Computed values

Formula  Symmetry  Case  measured  Method  Remark  Result
Si₃Yb  I4/mmm  -  -  SG4  -  density of states within about 0.4 eV of the Fermi energy 0.336 states/eV per atom
Cu5Sb  -  (010) film, about 8 Å thick, with Bi for the outermost Sb  -  DFT (r2SCAN)  -  work function φ 4.14 eV
Sc6Al2CO  Fm-3m  -  -  vdW-DF3-opt1  -  density of states within about 0.4 eV of the Fermi energy 0.462 states/eV per atom
HfMg₂O₁₀Ti₃  Cm  -  -  DFT-PBEsol  -  E_f -3.12 eV per atom
L12 ytterbium trialuminide  -  (111) face, 9.7 Å thick layer  -  hybrid DFT (HSE06)  -  work function φ 3.63 eV
Ca₆LiN₃Na₂Se₃  C2/m  -  -  r²SCAN+D4  doubtful: it includes the strain energy of another functional's geometry  excess enthalpy over a mechanical mixture of P4/mmm LiCa₂NSe and P4/mmm NaCa₂NSe -2.354 meV atom⁻¹
CMo₂N₃Nb₂  P2/m  (110) face, 10.2 Å thick layer  -  DFT-PBEsol  -  E_surf 2.61 J/m^2
Ca4H7F  P-43m  -  -  DFT-PBEsol  -  reciprocal of the direction-averaged inverse hole effective mass 0.320 m₀; G_VRH 34.12 GPa; polycrystalline Young's modulus (Hill) 83.57 GPa; highest phonon frequency at q = 0 for the cell used in the calculation 1066 cm^-1; median of the energy distribution of optical transitions 5.945 eV; excess enthalpy over a mechanical mixture of Fm-3m CaF₂ and Fm-3m CaH₂ -0.790 meV atom⁻¹
BaInO₅Ta  -  film with its surfaces parallel to the (110) planes, about 11 Å thick, orientation given in the ordered crystal's axes, with lead in place of the outermost barium  -  WC  -  E_vac − E_CBM 3.55 eV
LaCrAs2  -  (11-20) film, about 8 Å thick (on the ordered crystal's own axes), with Y for the outermost La  -  DFT (r2SCAN)  -  net magnetic moment μ 0.95 μB per atom
IrLaO₄  P2₁/c  (001) face, 3.7 Å thick layer  -  DFT (r2SCAN)  -  E_surf 0.93 J/m^2
Pt₂Ta  I4/mmm  (001) face, 12.6 Å thick layer  -  HSEsol  -  calculated electronic band gap 0.00 eV
O₄Sn₃Zn  Amm2  2D form, 3-layer slab  -  HSE06+D3  doubtful  E_vac − E_CBM 2.42 eV
KAg3Te2  C2/m  -  volume = 27.66 Å³/atom (diffraction)  DFT (r2SCAN)  -  average volume per atom 28.0 Å^3/atom
LaSi₃Ta  P6₃/mmc  (11-20) face, 12.4 Å thick layer  -  DFT-PBEsol  -  density of states within about 0.2 eV of the Fermi energy 0.613 states/eV per atom
La₄Sc  I4/mmm  -  -  r²SCAN+SOC  doubtful: it includes the strain energy of another functional's geometry  E_f 0.03 eV per atom
Al₄Cd₃Ir₄MgRh₄  P-43m  -  -  LAK  doubtful: it includes the strain energy of another functional's geometry  excess enthalpy over a mechanical mixture of F-43m MgIrRhAl and F-43m CdIrRhAl 3.597 meV atom⁻¹
L12 PdCu3  Pm-3m  Re substituting for Pd, 1 in 8  -  DFT-PBEsol  -  density of states within about 0.4 eV of the Fermi energy 0.509 states/eV per atom
AgCuHf  P4/mmm  -  -  MACE-MPA-0 (machine-learned potential)  -  bulk modulus B_0 124 GPa
Au₆Ca₂Sb  -  film with its surfaces parallel to the (10-10) planes, about 11 Å thick, orientation given in the ordered crystal's axes, with silver in place of the outermost gold  -  DFT-PBEsol  -  mean NN distance 2.805 Å; z_max − z_min of the atomic positions 9.733 Å; minimum distance d_min from a substitution site to any atom in the rest of the slab 2.697 Å
Sc6Zn6Sn2Si  C2/m  -  -  OFR2  -  E_f -0.46 eV per atom
CdGa₂Se₂Te₂  P1  neutral interstitial F (Fᵢ), 35 atoms per supercell, pure elements as reference  -  DFT (r2SCAN)  -  defect formation energy -1.66 eV
CoRuTaZn  F-43m  substitutional Pt impurity at the Ru site (PtRu), substituted fraction x = 1/8  -  DFT (r2SCAN)  -  cell length a 6.022 Å; average distance from the dopant site to its 8 nearest neighbors 2.634 Å; relative change in mean atomic volume 0.567 %
GaInOY₄  Pm  -  -  DFT-PBEsol  -  average volume per atom 24.5 Å^3/atom
In₂Mg₆N  Fm-3m  (111) face, 20.4 Å thick layer  -  DFT (LDA)  -  work function φ 4.14 eV
Ag₂F₈Rh  C2/m  (100) face, 9.6 Å thick layer  -  DFT (LDA)  -  net magnetic moment μ 0.14 μB per atom
AgIn  -  film with its surfaces parallel to the (100) planes, about 13 Å thick, orientation given in the ordered crystal's axes, with tin in place of the outermost indium  -  hybrid DFT (HSE06)  -  calculated electronic band gap 0.00 eV
Pb₇SSe₅Te  Cm  neutral vacancy on the Se sublattice (VSe) (site 1 of 5), supercell size: 42 atoms  -  r²SCANh  -  calculated largest gap near E_F 0.844 eV; calculated HOMO-LUMO energy gap ΔE_HL 0.844 eV
Cd3HgZn2Te6  Pm  -  -  DFT (r2SCAN)  -  cell length a 7.860 Å; lattice constant b 4.522 Å; c lattice constant 11.11 Å
La2BiS  R-3m  (11-20) surface, 10.9 Å film  -  DFT (r2SCAN)  -  mean NN distance 2.981 Å; film thickness (nucleus to nucleus) 9.431 Å; smallest interatomic separation 2.867 Å
BiCuMg₁₄  P-6m2  substitutional Li impurity at the Mg site (LiMg) (next to 12 Mg), substituted fraction x = 1/28  -  DFT-PBEsol  -  density of states within about 0.4 eV of the Fermi energy 0.414 states/eV per atom
CsPbCl2Br  P4/mbm  (100) surface, 7.7 Å film  bulk CsPbCl2Br (alloy, Pnma): band gap = 2.88 eV  r²SCAN+D3(BJ)  -  calculated minimum direct energy gap 3.284 eV